Task: estimate the r²SCAN result for PbSe$_2$ (lead diselenide) (space group I4/mcm, no. 140).
Answer: lattice constant a 6.478 Å, c-axis length 7.799 Å, theoretical density 7.410 g/cc, average nearest-neighbor distance ⟨d$_{NN}$⟩ 2.653 Å and average nearest-neighbor distance for selenium atoms 2.377 Å
In the lab, it shows a = 6.427, c = 7.703 Å (powder X-ray diffraction).

Q: What does r2SCAN+D3(BJ) give for AlAsSiS (space group P3m1, no. 156)?
A: The heat of formation is -0.58 eV/atom.

Q: What does r²SCAN give for SiB (space group R3m, no. 160)?
A: The mean density of states in a window of roughly ±0.2 eV centred on E$_F$ is 0.213 states/eV per atom, the average v$_F$ is 13.33 10⁵ m/s, the direction-averaged Drude plasma frequency is 10.30 eV, the bare in-plane plasma frequency ω$_p$,ab is 10.48 eV, the ω$_p$ ∥ c is 9.943 eV and the ⟨ρλ⟩ (orientational average) is 6.808 10⁻¹⁶ Ω m².

Q: What does vdW-DF3-opt2 give for ordered Zn$_{0.25}$Cd$_{0.25}$Hg$_{0.5}$Te (space group P$\bar{4}$2m, no. 111)?
A: The stiffness matrix element C44 is 19.36 GPa, the Hill-averaged Poisson ratio is 0.349, the aggregate compressional wave velocity V$_P$ is 2.960 km/s, the transverse elastic wave velocity in the polycrystal is 1.425 km/s and the Θ$_D$ (elastic) is 147.5 K.

Q: What does BEEF-vdW give for 1T-chromium ditelluride?
A: The mean density of states in a window of roughly ±0.2 eV centred on E$_F$ is 0.524 states/eV per atom, the average v$_F$ is 5.075 10⁵ m/s, the spin polarization around the Fermi energy is 41.43 % and the largest atomic spin magnetic moment is 2.863 μ_B.

Task: estimate the GGA-PBEsol result for BaSr3C8 (space group C2).
Answer: transverse elastic wave velocity in the polycrystal 1.826 km/s and Θ$_D$ (elastic) 227.5 K

Task: estimate the DD-r2SCANH result for NOClF$_4$ (space group I4cm, no. 108) (at a pressure of 3 GPa).
Answer: calculated minimum direct band gap 5.716 eV

Q: What does BEEF-vdW give for MgScS$_2$ (space group R$\bar{3}$m, no. 166)?
A: The heat of formation is -1.64 eV/atom.

Task: estimate the GGA-PBEsol result for TiMoCu$_2$Ge$_4$ (space group P4mm, no. 99).
Answer: compression modulus 150 GPa

Task: estimate the r²SCAN result for rhombohedral potassium metaniobate (space group R3m, no. 160) (under uniaxial strain of +4.5% in the [11$\bar{2}$0] direction).
Answer: c-axis length 6.959 Å, theoretical density 4.463 g/cc, average nearest-neighbor distance ⟨d$_{NN}$⟩ 2.052 Å, shortest center-to-vertex distance in the O coordination polyhedron 1.862 Å, maximum first-shell bond length around oxygen 2.276 Å and mean lateral strain ε$_{lat}$ -0.727 %
When unstrained KNbO3 (distorted perovskite, Amm2) is measured, the density is 4.62 g/cm³.

Q: What does GGA-PBEsol give for CaPdAg$_4$ (space group F$\bar{4}$3m, no. 216) (biaxial ε$_∥$ = -1%, (111) plane)?
A: The lowest optical-branch frequency at the BZ center (negative for an imaginary mode) is 30.98 cm-1.

Task: estimate the r²SCAN result for Cs$_2$Rb$_2$AuI$_2$Cl (space group P2/m, no. 10) (remark: doubtful: two programs disagree under PBEsol).
Answer: hole effective mass (harmonic mean over directions) 1.581 m₀